With MACE-MPA-0 (machine-learned potential), we obtain for Lu$_2$Si$_2$Se$_7$ [C2/m] a V/N of 28 Å³ per atom.
With rVV10, we obtain for C$_6$Br$_6$ [P2$_1$/c] (constrained to the C$_6$Cl$_6$ lattice) a G$_{Hill}$ of 19.07 GPa, a VRH Young's modulus of 50.31 GPa and an isotropic Poisson ratio (VRH) of 0.319.
With HISS, we obtain for HfMnCoSn [F-43m] a calculated smallest direct gap of 1.904 eV, a G$_{Hill}$ of 139.3 GPa, a VRH Young's modulus of 337.8 GPa, a C11 of 371.2 GPa, a C12 of 108.2 GPa and a C44 of 144.7 GPa.
Calculations on LiHfPtGa [F-43m] with HSE06+BSE yield a median optical transition energy E$_{med}$ of 3.581 eV.
Calculations on ordered Ga$_{0.5}$Al$_{0.5}$Se [I4/mcm] with PET-MAD-S 1.6 (machine-learned potential) yield a V/N of 24 Å³ per atom.
With HSE06, we obtain for 4H hexagonal silver (-3% strain applied along the [0001] axis) a N(E) within ~0.2 eV of E$_F$ of 0.236 states/eV per atom and a Fermi-surface average of v$_F$ of 15.73 10⁵ m/s.
Calculations on Ba2PbMoO6 [C2/m] with TASK yield a calculated smallest direct gap of 2.035 eV.
With rVV10, we obtain for C$_6$H$_{10}$INO$_2$ [P-1] (remark: doubtful: the cell isn't fully relaxed) a V/N of 10 Å³ per atom. Experiment gives C6H10INO2 (P-1) a volume of 10.57 Å³/atom (293 K, diffraction).
With DD-r2SCANH, we obtain for rhombohedral BiAlO$_3$ [R3c] a calculated band gap E$_g$ of 4.7 eV.
Calculations on NbZrN2 [P-6m2] with HSE06 yield a N(E) within ~0.2 eV of E$_F$ of 0.284 states/eV per atom.
Calculations on ScPtPdCu [Pmmm] with PBEsol yield a N(E) within ~0.2 eV of E$_F$ of 0.189 states/eV per atom and a Fermi-surface average of v$_F$ of 4.375 10⁵ m/s.
With PET-MAD-S 1.6 (machine-learned potential), we obtain for Sn$_3$ZnTe$_4$ [R-3m] (remark: without LO-TO splitting) a top zone-centre optical mode of 131 cm⁻¹.
With EAM (force field), we obtain for TaCo3 [R-3m] a V/N of 12 Å³ per atom. In experiments on it, the volume is 12.21 Å³/atom (diffraction).
Calculations on Zn$_2$HgO$_3$ [C2/m] with r²SCAN yield a density ρ of 9.021 g/cm³, a mean NN distance of 2.149 Å, a unit-cell parameter a of 16.05 Å, a b lattice parameter of 3.063 Å, a c-axis lattice parameter of 6.000 Å and a lattice parameter β (conventional cell) of 108.8 degrees.
With r2SCAN+rVV10, we obtain for Ru3Co [Imm2] a V/N of 13 Å³ per atom.
With vdW-DF2, we obtain for WMo2S2Te4 [P3m1] (+1% uniaxial strain along [11-20]) a strain energy E$_s$ of 0.783 meV/atom and a tension-positive uniaxial stress of 1.016 GPa.